{"compound": "Nb2Mo2S3Se5", "space_group": "P3m1", "system": "Te substituting for Se (site 2 of 5), 1 in 15", "method": "HSE06", "remark": "doubtful: it includes the strain energy of another functional's geometry", "substitution energy E_sub [eV]": 0.61}
{"compound": "Ba2NH", "space_group": "R3m", "system": "P substituting for N, 1 in 7", "method": "PBEsol+D3(BJ)", "computed largest spacing between adjacent energy levels near the Fermi level [eV]": 1.365, "computed energy separation between the highest filled and lowest empty states [eV]": 1.365}
{"compound": "Li2SiO3", "space_group": "#36", "system": "neutral interstitial hydrogen (H_i), 36-atom cell, from the pure elements", "method": "LDA", "remark": "doubtful: it includes the strain energy of another functional's geometry", "formation energy [eV]": 3.30}
{"compound": "Sn3S3Se2Te", "space_group": "Cm", "system": "sheet, 1 layer", "method": "HSE12s+SOC", "computed lowest direct band-gap energy E_dir [eV]": 0.710}
{"compound": "CoFe", "system": "film, in (110) orientation,, about 8 Å thick, with Pt for the outermost Fe", "method": "LDA", "density of electronic states g(E) within roughly 0.2 eV on either side of the Fermi level [states/eV per atom]": 1.226, "spin polarization near E_F [%]": -64.28, "largest local magnetic moment (spin contribution) [Bohr magnetons]": 2.654}
{"compound": "(100) Sr3Cu2Ga7 surface", "space_group": "#12", "system": "4.6 Å film", "method": "BEEF-vdW", "remark": "doubtful: it includes the strain energy of another functional's geometry", "surface energy [J/m^2]": 0.64}
{"compound": "(10-10) Zr2NiZn3 surface", "space_group": "#194", "system": "4.4 Å film", "method": "r²SCAN", "WF [eV]": 3.51}
{"compound": "CuAl2-type Ta2Ni", "space_group": "#140", "method": "MS0", "density of electronic states g(E) within roughly 0.4 eV on either side of the Fermi level [states/eV per atom]": 0.883}
{"compound": "(001) NbPtGe surface", "space_group": "#62", "system": "7.5 Å film", "method": "optB88-vdW", "remark": "doubtful: it includes the strain energy of another functional's geometry", "surface energy [J/m^2]": 1.76}
{"compound": "Hg2Mo2O7", "space_group": "P-1", "system": "Ta substituting for Mo (site 1 of 2), 1 in 8", "method": "HSE06", "computed largest spacing between adjacent energy levels near the Fermi level [eV]": 2.426, "computed energy separation between the highest filled and lowest empty states [eV]": 0.000}
{"compound": "ZrO2", "space_group": "C2/m", "method": "HSE06+BSE", "E_b^exc of the direct-exciton ground state [eV]": 0.957, "E_X (lowest bright state) [eV]": 5.358, "index of refraction at 589 nm (excitons included)": 2.070, "expt.": "ZrO2 (phase not stated): refractive index 2.13"}
{"compound": "Cu2ZnO4", "space_group": "#141", "system": "cadmium substituting for zinc (Cd_Zn), 1 in 4", "method": "GW (G₀W₀@r2SCAN)", "remark": "not the ground state; doubtful", "computed largest spacing between adjacent energy levels near the Fermi level [eV]": 1.256, "computed energy separation between the highest filled and lowest empty states [eV]": 1.256}
{"compound": "CdSnS2", "space_group": "#186", "method": "GAM", "computed lowest direct band-gap energy E_dir [eV]": 1.664}
{"compound": "ordered W0.1875Mo0.8125", "space_group": "#38", "system": "neutral antisite molybdenum on the tungsten sublattice (Mo_W) (next to 7 Mo and 1 W), 32-atom cell", "method": "LDA", "density of electronic states g(E) within roughly 0.4 eV on either side of the Fermi level [states/eV per atom]": 0.669}
{"compound": "Ti6Al2PN", "space_group": "C2/m", "method": "LDA", "density of electronic states g(E) within roughly 0.4 eV on either side of the Fermi level [states/eV per atom]": 0.730}
{"compound": "NbAs2", "space_group": "#12", "system": "zinc substituting for arsenic (Zn_As) (8-fold site), 1 in 24", "method": "r²SCAN", "substitution energy E_sub [eV]": 2.20}
{"compound": "LaNiZn", "space_group": "#189", "method": "PET-OMat-S (machine-learned potential)", "atomic volume [Å³ per atom]": 20.0}
{"compound": "ordered Ga0.6Al0.4P0.4As0.6", "space_group": "#5", "system": "germanium substituting for gallium (Ge_Ga) (next to 2 As and 2 P), 16.7% Ge", "method": "LDA", "computed largest spacing between adjacent energy levels near the Fermi level [eV]": 0.903, "computed energy separation between the highest filled and lowest empty states [eV]": 0.000}
{"compound": "VSnS2Se2", "space_group": "#6", "method": "rVV10", "lattice constant a [angstrom]": 6.579, "b-axis lattice constant [angstrom]": 3.587, "lattice parameter c [angstrom]": 11.69, "β (conventional cell) [°]": 91.52}
{"compound": "(001) PtPd8 surface", "space_group": "#139", "system": "7.8 Å film", "method": "r²SCAN", "mean nearest-neighbour distance [angstrom]": 2.716, "slab thickness between the outermost nuclei [angstrom]": 5.846, "minimum nearest-neighbour distance [angstrom]": 2.701}
{"compound": "ordered LaCd0.5Zn0.5AsO", "space_group": "#115", "system": "neutral antisite arsenic on the zinc sublattice (As_Zn), 32-atom cell, from the pure elements", "method": "PBEsol", "formation energy [eV]": 2.17}
{"compound": "Cd2ZnSSe2", "space_group": "#6", "system": "neutral cadmium vacancy (V_Cd) (site 2 of 4), 48-atom cell, from the pure elements", "method": "PBEsol", "formation energy [eV]": 2.85}
{"compound": "TiCu5", "space_group": "#216", "method": "MGGAC", "remark": "doubtful: the average over energy may be far from the value at the Fermi level itself, and can even change the other way", "density of electronic states g(E) within roughly 0.4 eV on either side of the Fermi level [states/eV per atom]": 0.562}
{"compound": "Mo5B2P", "space_group": "#69", "system": "gallium substituting for boron (Ga_B), 1 in 8", "method": "LDA", "remark": "doubtful: it includes the strain energy of another functional's geometry", "substitution energy E_sub [eV]": 2.30}
{"compound": "FeRh2Al3", "space_group": "P4/mmm", "method": "PBEsol", "density of electronic states g(E) within roughly 0.2 eV on either side of the Fermi level [states/eV per atom]": 0.562, "Hill shear modulus [GPa]": 122.8, "isotropic Young's modulus in the Voigt–Reuss–Hill (VRH) scheme [GPa]": 307.5, "elastic stiffness constant C11 [GPa]": 354.9, "elastic stiffness constant C12 [GPa]": 131.0, "elastic stiffness constant C13 [GPa]": 133.4}
{"compound": "TaCo6Al5", "space_group": "#65", "system": "neutral aluminum vacancy (V_Al) (site 3 of 3), 36-atom cell, from the pure elements", "method": "GAM", "remark": "doubtful: it includes the strain energy of another functional's geometry", "formation energy [eV]": 3.98}
{"compound": "(010) ordered Sc0.5In0.5N surface", "space_group": "#51", "system": "8.1 Å film", "method": "r²SCAN", "mean nearest-neighbour distance [angstrom]": 2.159, "slab thickness between the outermost nuclei [angstrom]": 6.455, "minimum nearest-neighbour distance [angstrom]": 2.075}
{"compound": "(001) B19 VPt surface", "system": "19.0 Å film", "method": "r²SCAN", "computed bandgap [eV]": 0.00}
{"compound": "CaC4O4", "space_group": "I41/amd", "system": "(110) surface, 7.3 Å film", "method": "r²SCAN", "computed bandgap [eV]": 3.79}
{"compound": "(010) ScTiGe4 surface", "space_group": "#38", "system": "9.3 Å film", "method": "BEEF-vdW", "density of electronic states g(E) within roughly 0.2 eV on either side of the Fermi level [states/eV per atom]": 0.659}
{"compound": "GdNiO3", "space_group": "Pnma", "method": "PBEsol", "net spin moment [Bohr magnetons per atom]": 1.53, "expt.": "saturation moment per atom 1.5 μB (powder, in a saturating field, 2 K, magnetization to 14 T)"}
{"compound": "Ta2NbV2N5", "space_group": "#156", "system": "titanium substituting for vanadium (Ti_V) (site 1 of 2), 1 in 8", "method": "r²SCAN", "substitution energy E_sub [eV]": -0.78}